First-principles data

Compound; Space group; Case; Method; Remark; Result; experiment
Al5 Si3; #65; -; HISS+SOC; doubtful; mean density of states in a window of roughly ±0.2 eV centred on E_F 0.298 states/eV per atom; -
InAl2SbAs2; Immm; -; r²SCAN-L; -; mean density of states in a window of roughly ±0.2 eV centred on E_F 0.458 states/eV per atom; -
ordered Mg0.125Zn0.875O; #156; under biaxial strain of +1.5% in the (0001) plane; PBEsol; -; "strain energy 3.403 meV/atom; direction-averaged in-plane stress σ_ip (positive for tension) 3.042 GPa"; -
Au1 Rb1 Se2 Te1; #15; -; PBEsol; -; average volume per atom 30.2 Å³/atom; -
Rb4IBr3F4; Amm2; -; GW (G0W0 from r²SCAN); -; theoretical VBM–CBM gap 5.25 eV; -
K2ZnO2; I4/mmm; -; r2SCAN; -; "ρ 2.905 g cm⁻³; average nearest-neighbor distance ⟨d_NN⟩ 2.119 Å; unit-cell edge length a 3.891 Å; unit-cell parameter c 13.26 Å; mean distance between the potassium site and the 5 closest atoms 2.764 Å"; K2ZnO2 (orthorhombic, Ibam): density = 3.36 g/cm³
MgSnPAs; I212121; -; r2SCAN; without LO-TO splitting; highest optical phonon frequency at Γ 338 cm^-1; -
WC-type TaN; -; -; PET-OMAD-S (machine-learned potential); -; bulk elastic modulus 314 GPa; bulk modulus = 369 GPa (powder, synchrotron XRD in a diamond anvil cell to 41 GPa)
Hf2 N1 Nb1 Ti1; #123; -; MS-PBEl; -; formation energy -0.70 eV/atom; -
As1 Bi3 Te6; #160; -; GW (G0W0 from HSE06); -; theoretical direct band gap 0.602 eV; -
Co1 Ge1 Ta1; #129; at the lattice parameters of ZrCoGe; MACE-MPA-0 (machine-learned potential); without LO-TO splitting; highest optical phonon frequency at Γ 232 cm^-1; -
GeBi2SeTe3; R3m; +1.2% biaxial strain in the (11-20) plane; LDA; -; average volume per atom 29.8 Å³/atom; -
B1 Ca2 Pt1; #160; -; r2SCAN; -; formation energy -0.49 eV/atom; -
Pd2In; P-1; -; r2SCAN; -; "unit-cell edge length a 4.132 Å; lattice constant b 4.803 Å; unit-cell parameter c 5.669 Å; ρ 11.00 g cm⁻³; average nearest-neighbor distance ⟨d_NN⟩ 2.757 Å; average bond length from Pd to its 12 closest atoms 2.860 Å"; -
BaAuSn; P63/mmc; -0.75% biaxial strain in the (11-20) plane; HSEsol; -; "mean density of states in a window of roughly ±0.2 eV centred on E_F 0.857 states/eV per atom; strain energy 0.169 meV/atom; direction-averaged in-plane stress σ_ip (positive for tension) -0.180 GPa"; -
O2 S1; #15; -; r²SCAN+D3(BJ); -; softest optical mode frequency at q = 0 (negative if unstable) -232.5 cm^-1; -
LaTeF; P63/mmc; -; PET-MAD-S 1.6 (machine-learned potential); -; formation energy -3.11 eV/atom; -
La2 O2 Sr2 Te3; #12; -; HISS; -; theoretical VBM–CBM gap 1.90 eV; -
Li1 O1; #136; at 6 GPa; HSE06; -; theoretical VBM–CBM gap 5.54 eV; Li1 O1 (P63/mmc) at ambient pressure: optical gap = 3.0 eV (powder, 295 K, UV/Vis diffuse reflectance)
Br1 Cl2 Cs2 Cu2 I1; #38; -; r²SCAN+D4; doubtful; hole effective mass m_h* harmonically averaged over directions 3.502 mₑ; -
C1 Ge3 Pb1 Si3; #38; (010) in-plane biaxial strain of +2.25%, no out-of-plane cell relaxation; r2SCAN; -; "average nearest-neighbor distance ⟨d_NN⟩ 2.268 Å; minimum first-shell distance around Si 1.961 Å; longest Si bond length in the first coordination shell 2.184 Å"; -
Au1 Br1 Rb2; #160; -; PET-OMat-S (machine-learned potential); -; softest optical mode frequency at q = 0 (negative if unstable) 40.53 cm^-1; -
In4NSbPAs; Cm; -; SOGGA; -; average volume per atom 24.7 Å³/atom; -
Hg1 Sn1 Sr1; #186; -; HSE06; -; theoretical VBM–CBM gap 0.00 eV; -